In₂SeS (P3̄m1) was studied in r²SCAN+D4 (remark: without LO-TO splitting), where its top zone-centre optical mode equals 279 cm-1.

ZrMoCN (P3m1) was studied in LDA (remark: without LO-TO splitting), where its top zone-centre optical mode equals 739 cm-1.

W₂MoSi₆ (Fmmm) was studied in MACE-MPA-0 (machine-learned potential) (remark: without LO-TO splitting), where its top zone-centre optical mode equals 397 cm-1.

Within PET-OMat-S (machine-learned potential), InGaSb₂ (Cm) (remark: without LO-TO splitting) is found to have a top zone-centre optical mode of 128 cm-1.

Within PBEsol, ZrTiSi2 (Pmn21) (remark: without LO-TO splitting) is found to have a top zone-centre optical mode of 434 cm-1.

Within PET-MAD-S 1.6 (machine-learned potential), Na₃Pb₂ (Cmmm) (remark: without LO-TO splitting) is found to have a top zone-centre optical mode of 159 cm-1.

Within r2SCAN, ZrWC₂ (P6̄m2) (remark: without LO-TO splitting) is found to have a top zone-centre optical mode of 744 cm-1.

Within PET-MAD-S 1.6 (machine-learned potential), HfZrSi₂ (P2₁/m) (remark: without LO-TO splitting) is found to have a top zone-centre optical mode of 404 cm-1.

NbMoN2 (P-6m2) was studied in PET-MAD-S 1.6 (machine-learned potential) (remark: without LO-TO splitting), where its top zone-centre optical mode equals 631 cm-1.

ScVAlAs (Pmn2₁) was studied in PBEsol (remark: without LO-TO splitting), where its top zone-centre optical mode equals 385 cm-1.

Within PET-OMat-S (machine-learned potential), PdNiGeSi (Pmm2) (remark: without LO-TO splitting) is found to have a top zone-centre optical mode of 275 cm-1.

Pb₄SnS₂Te₃ (R3̄m) was studied in MACE-MPA-0 (machine-learned potential) (remark: without LO-TO splitting), where its top zone-centre optical mode equals 205 cm-1.

MgZnCl4 (P2/m) was studied in PBE+D3(BJ) (remark: without LO-TO splitting), where its top zone-centre optical mode equals 330 cm-1.

Ca₄PSbO (I4mm) was studied in PBEsol (remark: without LO-TO splitting), where its top zone-centre optical mode equals 397 cm-1.

Within PBEsol, HfSnS₄ (P2₁) (remark: without LO-TO splitting) is found to have a top zone-centre optical mode of 379 cm-1.

CoCu (P6̄m2) was studied in PET-OMat-S (machine-learned potential) (remark: without LO-TO splitting), where its top zone-centre optical mode equals 262 cm-1.

Within MACE-MPA-0 (machine-learned potential), Mg₃H₂Cl₄ (I4/mmm) (remark: without LO-TO splitting) is found to have a top zone-centre optical mode of 1636 cm-1.

FeCoNi (I4mm) was studied in SevenNet-0 (machine-learned potential) (remark: doubtful: it relaxed to a cell whose proportions differ from the given one's by over 8%; without LO-TO splitting), where its top zone-centre optical mode equals 239 cm-1.

Within EAM (force field), W₄Ag (I4/mmm) (remark: without LO-TO splitting) is found to have a top zone-centre optical mode of 199 cm-1.

GaAlAsSb (P3m1) was studied in MACE-MPA-0 (machine-learned potential) (remark: without LO-TO splitting), where its top zone-centre optical mode equals 303 cm-1.

Within SevenNet-l3i5 (machine-learned potential), Co2AlPb2 (P-3m1) (remark: without LO-TO splitting) is found to have a top zone-centre optical mode of 335 cm-1.

Measurements on BiSbSe2Te (R3m) find a highest zone-centre phonon of 186.6 cm⁻¹ (5 K, polarised Raman scattering). Within PBE+D3(BJ), BiSbSe2Te (R3m) (remark: without LO-TO splitting) is found to have a top zone-centre optical mode of 181 cm-1.

Within PET-OMAD-S (machine-learned potential), InPbTe₂ (R3̄m) (remark: without LO-TO splitting) is found to have a top zone-centre optical mode of 112 cm-1.

Within MACE-MPA-0 (machine-learned potential), Co₄Pt₂Ni (C2/m) (remark: without LO-TO splitting) is found to have a top zone-centre optical mode of 241 cm-1.

In2BrI (Amm2) was studied in LDA (remark: without LO-TO splitting), where its top zone-centre optical mode equals 105 cm-1.

Within LDA, TiSnS2Se2 (C2/m) (remark: without LO-TO splitting) is found to have a top zone-centre optical mode of 329 cm-1.

VWN2 (Imm2) was studied in PET-OMat-S (machine-learned potential) (remark: without LO-TO splitting), where its top zone-centre optical mode equals 655 cm-1.

PtPdSi2 (Pmc21) was studied in PET-OMAD-S (machine-learned potential) (remark: without LO-TO splitting), where its top zone-centre optical mode equals 391 cm-1.

Within PET-OMat-S (machine-learned potential), Sn2GeSi (R3m) (remark: without LO-TO splitting) is found to have a top zone-centre optical mode of 311 cm-1.

BeSnAs2 (R3m) was studied in PET-MAD-S 1.6 (machine-learned potential) (remark: without LO-TO splitting), where its top zone-centre optical mode equals 457 cm-1.

Within LDA, GaB₂N₂As (Cm) (remark: without LO-TO splitting) is found to have a top zone-centre optical mode of 908 cm-1.

GdRuPdSi₂ (I4̄m2) was studied in SevenNet-l3i5 (machine-learned potential) (remark: without LO-TO splitting), where its top zone-centre optical mode equals 384 cm-1.